Task: estimate the r2SCAN+D4 result for K₃Ag₃P₂ (R3̄m, #166).
Answer: average volume per atom 26 Å^3/atom

Task: estimate the PBEsol result for Al₅AsSb₄ (R3m, #160).
Answer: average volume per atom 28 Å^3/atom

Task: estimate the SevenNet-l3i5 (machine-learned potential) result for Ge7Si5C2 (R3m).
Answer: average volume per atom 19 Å^3/atom

Task: estimate the rSCAN result for AlB2-type HfB2 (P6/mmm) (-1% uniaxial strain along [1-100]).
Answer: average volume per atom 10 Å^3/atom
Experimentally, unstrained HfB2 (P6/mmm) has a volume of 9.90 Å³/atom (diffraction).

Task: estimate the MACE-MPA-0 (machine-learned potential) result for La₃YSb₄ (Cmmm, #65).
Answer: average volume per atom 34 Å^3/atom

Q: What does PET-OMat-S+D3(BJ) (machine-learned potential) give for KLiSe (P4/nmm, #129) (at 4.5 GPa)?
A: The average volume per atom is 21 Å^3/atom.
In experiments on KLiSe (P4/nmm) at ambient pressure, the volume is 24.62 Å³/atom (diffraction).

Q: What does MS0 give for Al₅Si (P6̄2m, #189)?
A: The average volume per atom is 16 Å^3/atom.

Task: estimate the rVV10 result for InAl₃Se₄ (P6₃mc, #186) (at 3 GPa).
Answer: average volume per atom 25 Å^3/atom

Q: What does PBEsol give for ZrHgSe₂ (R3m, #160)?
A: The average volume per atom is 26 Å^3/atom.

Q: What does PBEsol give for YAgTe₂ (Pmm2, #25)?
A: The average volume per atom is 27 Å^3/atom.

Task: estimate the PBEsol result for CaPd₂P₂ (P4/mmm, #123).
Answer: average volume per atom 16 Å^3/atom

Q: What does rigid-ion Morse (force field) give for ZrGeO4 (I41/a) (-1.6% biaxial strain in the (100) plane)?
A: The average volume per atom is 10 Å^3/atom.
Experiment gives unstrained ZrGeO4 (I41/a) a volume of 10.41 Å³/atom (diffraction).